HSE06 predicts that OsSi4P4 in P1 (-3% uniaxial strain along [010]) has a theoretical smallest direct gap of 2.555 eV.

HSE06+D3(BJ) gives Hf<sub>3</sub>ZrS<sub>2</sub>Se<sub>4</sub>Te<sub>2</sub> in Cm, no. 8 an energy of formation of -1.47 eV per atom.

r2SCAN gives TiO2(B) in C2/m (+1% uniaxial strain along [010]) a static permittivity of 31.9. Measurements on unstrained TiO2 (rutile, P42/mnm) find a static permittivity of 85 (microwave substrate).

HSE06 predicts that CsRbThGeS<sub>4</sub> in P2/m, no. 10 has a density of 4.619 g/cm³, a mean distance to the nearest neighbour of 2.939 Å, a lattice constant a of 7.174 Å, a lattice constant b of 4.186 Å, a lattice constant c of 8.140 Å and a β of the conventional cell of 106.7 °.

TM gives Cu<sub>4</sub>Zn<sub>2</sub>SiGeSe<sub>5</sub>S<sub>3</sub> in P1, no. 1 a mean electron mass of 0.14 electron masses.

MS1 predicts that MoAl<sub>5</sub> intermetallic in P-62m, no. 189 has a volume of 15.5 Å³ per atom. Experimentally, MoAl5 (R-3c) has a volume of 15.47 Å³/atom (diffraction).

r2SCAN gives orthorhombic Bi<sub>2</sub>SiO<sub>5</sub> in Cmc2<sub>1</sub>, no. 36 (under uniaxial strain of -2% in the [100] direction) a volume of 13.8 Å³ per atom.

GAM gives hafnium niobium nitride (Hf<sub>3</sub>NbN<sub>4</sub>) in Pmm2, no. 25 (remark: doubtful: it includes the strain energy of another functional's geometry) an energy of formation of -0.58 eV per atom.

PBEsol predicts that SiGe<sub>3</sub>S<sub>4</sub>Se<sub>4</sub> in P1, no. 1 has a shear modulus (Hill average) of 13.49 GPa, a Young's modulus (Hill average) of 33.22 GPa, a highest zone-centre vibration of the computed cell of 505.9 cm⁻¹, an energy of mixing from GeSSe and SiSSe in the Cc structure of -1.896 meV/atom, a Poisson's ratio (Hill average) of 0.232 and a longitudinal speed of sound in a polycrystal of 3.173 km/s.

r²SCAN+D3(BJ) gives Cu<sub>2</sub>SnSiO<sub>6</sub> in Pmm2, no. 25 (remark: not the ground state; without LO-TO splitting) a top optical phonon of 956 cm⁻¹.

r²SCAN+rVV10 gives 2H-SnS2 in P-3m1 a volume of 23.0 Å³ per atom.

PBEsol gives SrCu<sub>2</sub>Al intermetallic in C2/m, no. 12 a highest zone-centre vibration of the computed cell of 329.4 cm⁻¹.

LDA predicts that TlCdFBr<sub>2</sub> in P2<sub>1</sub>/m, no. 11 (biaxially strained by -1% in the (001) plane) has a theoretical smallest direct gap of 2.979 eV.

PBEsol gives NbGa3 in I4/mmm a density of states within about 0.4 eV of the Fermi level of 0.195 states/eV per atom and a highest zone-centre vibration of the computed cell of 270.6 cm⁻¹.

r2SCAN gives copper cadmium gallium sulfide (CuCd<sub>2</sub>GaS<sub>4</sub>) in I-4, no. 82 a hole mass (harmonic mean over directions) of 0.450 m_e.

MS2 predicts that RhPdZnAl intermetallic in P4mm, no. 99 (under uniaxial strain of +1.5% in the [110] direction) has a density of states within about 0.2 eV of the Fermi level of 0.275 states/eV per atom and a mean Fermi velocity of 6.278 10⁵ m/s.

PBEsol predicts that MnCuZn<sub>6</sub> intermetallic in P4/mmm, no. 123 (biaxially strained by -2% in the (001) plane) has a volume of 13.0 Å³ per atom.

SCAN gives Ru2PtAl3 in Cmmm (at 1.5 GPa) a density of states within about 0.2 eV of the Fermi level of 0.243 states/eV per atom.

PET-OMAD-S+D3(BJ) (machine-learned potential) gives Cs<sub>4</sub>HCl<sub>2</sub>Br in P2/m, no. 10 a bulk modulus of 15 GPa.

HISS gives cobalt silver telluride (CoAgTe<sub>4</sub>) in P2/m, no. 10 (under an applied pressure of 0.5 GPa) a theoretical band gap of 0.00 eV.

SevenNet-l3i5 (machine-learned potential) predicts that CaNi4O8 in R-3m (remark: without LO-TO splitting) has a top optical phonon of 546 cm⁻¹.

r2SCAN gives Ca2SnGeSe4 in P2/m a theoretical band gap of 1.23 eV.

vdW-DF3-opt2 predicts that V<sub>3</sub>Zn intermetallic in Pm-3n, no. 223 has a density of states within about 0.2 eV of the Fermi level of 1.862 states/eV per atom, a shear modulus (Hill average) of 38.94 GPa, a Young's modulus (Hill average) of 108.8 GPa, an elastic constant C11 of 273.7 GPa, an elastic constant C12 of 128.8 GPa and an elastic constant C44 of 25.02 GPa.

LDA gives C40 CrSi<sub>2</sub> a theoretical smallest direct gap of 0.531 eV. Experiment gives it a smallest direct gap of 0.67 eV (optical absorption).